We ran DFT (LDA) on rhombohedral Nb₂Hf₂C₃N (#160) and found that its density of states within about 0.2 eV of the Fermi level is 0.333 states/eV per atom.

When monoclinic Al₅In (#12) (+4.5% strain along the [001] axis, no transverse cell relaxation) is calculated with DFT-PBE, the density of states within about 0.2 eV of the Fermi level is 0.447 states/eV per atom, the energy relative to the unstrained cell is 9.769 meV/atom and the uniaxial stress, positive in tension is 3.346 GPa.

When hexagonal PbNaSi (#194) is calculated with DFT-PBEsol (remark: doubtful), the density of states within about 0.2 eV of the Fermi level is 0.434 states/eV per atom.

We ran DFT (r2SCAN) on L10 FePt (P4/mmm) (at 10 GPa) and found that its density of states within about 0.2 eV of the Fermi level is 0.577 states/eV per atom, its mean Fermi velocity is 5.621 10⁵ m/s, its spin polarisation near the Fermi level is -51.20 % and its largest spin moment on one atom is 3.182 μB. Experimentally, FePt (P4/mmm) has an ordered moment of 2.8 μB (for Fe, by neutron diffraction, on a bulk sample).

When monoclinic WAs₂ (#12) is calculated with PW91, the density of states within about 0.2 eV of the Fermi level is 0.413 states/eV per atom.

We ran DFT-PBEsol on orthorhombic SnNiAg₂ (#59) (at a pressure of 5 GPa) and found that its density of states within about 0.2 eV of the Fermi level is 0.401 states/eV per atom.

We ran DFT-PBE on Heusler Rh₂MnGe and found that its density of states within about 0.2 eV of the Fermi level is 0.505 states/eV per atom, its mean Fermi velocity is 3.855 10⁵ m/s, its spin polarisation near the Fermi level is 15.58 % and its largest spin moment on one atom is 3.695 μB.

When rhombohedral SnIn₃Au₂ (#160) (+0.5% axial strain in the [11̄00] direction) is calculated with DFT-PBEsol, the density of states within about 0.2 eV of the Fermi level is 0.357 states/eV per atom, the energy relative to the unstrained cell is 0.118 meV/atom and the uniaxial stress, positive in tension is 0.264 GPa.

When LuY (P-6m2) is calculated with WC, the density of states within about 0.2 eV of the Fermi level is 1.754 states/eV per atom and the mean Fermi velocity is 2.879 10⁵ m/s.

We ran PW91 on orthorhombic PtCo₄Fe₃ (#65) and found that its density of states within about 0.2 eV of the Fermi level is 0.629 states/eV per atom, its spin polarisation near the Fermi level is -45.30 % and its largest spin moment on one atom is 2.773 μB.

When ZrW2Mo (P2/m) is calculated with SCAN, the density of states within about 0.2 eV of the Fermi level is 0.772 states/eV per atom and the mean Fermi velocity is 4.953 10⁵ m/s.

When rhombohedral Ni₄GeSi₃ (#146) is calculated with vdW-DF-cx, the density of states within about 0.2 eV of the Fermi level is 0.357 states/eV per atom.

We ran LDA (VWN) on orthorhombic Pd₅PtSi₃ (#38) and found that its density of states within about 0.2 eV of the Fermi level is 0.209 states/eV per atom.

When cubic perovskite ZrCdO₃ is calculated with DFT-PBE (remark: doubtful), the density of states within about 0.2 eV of the Fermi level is 0.073 states/eV per atom.

We ran RPBE on TaVS5 (Pm) and found that its density of states within about 0.2 eV of the Fermi level is 0.454 states/eV per atom.

We ran PW91 on hexagonal WHfN₂ (#187) and found that its density of states within about 0.2 eV of the Fermi level is 0.292 states/eV per atom and its mean Fermi velocity is 2.646 10⁵ m/s.

We ran DFT (LDA) on tetragonal Ni₂B (#140) (at the lattice parameters of Fe₂B) (remark: doubtful) and found that its density of states within about 0.2 eV of the Fermi level is 0.636 states/eV per atom.

When Heusler Ni₂MnSi is calculated with DFT-PBEsol, the density of states within about 0.2 eV of the Fermi level is 0.684 states/eV per atom, the mean Fermi velocity is 3.907 10⁵ m/s, the spin polarisation near the Fermi level is -30.66 %, the largest spin moment on one atom is 3.215 μB, the Drude plasma energy (mean over directions) is 5.809 eV and the resistivity times mean free path, ρλ (mean over directions) is 7.520 10⁻¹⁶ Ω m².

We ran DFT-PBEsol on tetragonal SnAl₂BaO₆ (#123) (remark: doubtful) and found that its density of states within about 0.2 eV of the Fermi level is 0.156 states/eV per atom.

When TaCrN2 (P4/mmm) (+1.5% biaxial strain in the (001) plane) is calculated with optB86b-vdW, the density of states within about 0.2 eV of the Fermi level is 0.472 states/eV per atom, the mean Fermi velocity is 5.900 10⁵ m/s, the spin polarisation near the Fermi level is 9.60 %, the largest spin moment on one atom is 2.500 μB, the energy relative to the unstrained cell is 8.993 meV/atom and the mean in-plane stress, positive in tension is 9.361 GPa.

We ran DFT-PBE on Mo (Fm-3m) and found that its density of states within about 0.2 eV of the Fermi level is 1.196 states/eV per atom and its mean Fermi velocity is 5.671 10⁵ m/s.

We ran DFT (LDA) on rhombohedral GeSc₂Se₂Te₂ (#166) (at a pressure of 3 GPa) and found that its density of states within about 0.2 eV of the Fermi level is 0.828 states/eV per atom.

When orthorhombic W₃Ta₂CN₄ (#38) (-0.5% axial strain in the [001] direction) is calculated with DFT-PBEsol, the density of states within about 0.2 eV of the Fermi level is 0.326 states/eV per atom, the energy relative to the unstrained cell is 0.489 meV/atom and the uniaxial stress, positive in tension is -3.038 GPa.

We ran DFT-PBE on tetragonal VZnLa₂O₆ (#123) and found that its density of states within about 0.2 eV of the Fermi level is 0.299 states/eV per atom, its spin polarisation near the Fermi level is 76.37 % and its largest spin moment on one atom is 0.842 μB.

When rhombohedral HfVCN (#160) ((0001) plane strained biaxially by -1.5%, remaining dimensions unchanged) is calculated with DFT-PBEsol, the density of states within about 0.2 eV of the Fermi level is 0.405 states/eV per atom, the mean Fermi velocity is 4.319 10⁵ m/s, the energy relative to the unstrained cell is 10.35 meV/atom and the mean in-plane stress, positive in tension is -11.07 GPa.

We ran DFT (LDA) on rhombohedral VZrC₂ (#166) (-3.6% axial strain in the [112̄0] direction) and found that its density of states within about 0.2 eV of the Fermi level is 0.409 states/eV per atom, its mean Fermi velocity is 4.239 10⁵ m/s, its energy relative to the unstrained cell is 20.33 meV/atom and its uniaxial stress, positive in tension is -17.40 GPa.

We ran revPBE on orthorhombic BiAlAg₆ (#25) (+1.5% strain along the [010] axis, no transverse cell relaxation) and found that its density of states within about 0.2 eV of the Fermi level is 0.288 states/eV per atom.

When monoclinic Pt₄SiGe₃ (#6) (under biaxial strain of +1% in the (010) plane) is calculated with PW91, the density of states within about 0.2 eV of the Fermi level is 0.245 states/eV per atom.

We ran r²SCAN+D3(BJ) on trigonal SnGe₃ (#156) (under biaxial strain of +1.5% in the (112̄0) plane) and found that its density of states within about 0.2 eV of the Fermi level is 0.050 states/eV per atom.

When tetragonal In₄Au (#139) (at the lattice parameters of CuIn₄) is calculated with DFT (r2SCAN), the density of states within about 0.2 eV of the Fermi level is 0.355 states/eV per atom.

We ran BLYP on HfWO4 (Cmmm) (-1.5% biaxial strain in the (001) plane, other dimensions held) and found that its density of states within about 0.2 eV of the Fermi level is 0.799 states/eV per atom, its energy relative to the unstrained cell is 9.477 meV/atom and its mean in-plane stress, positive in tension is -7.789 GPa.

When orthorhombic MoTi₃Si₃Ge (#25) is calculated with WC, the density of states within about 0.2 eV of the Fermi level is 0.589 states/eV per atom.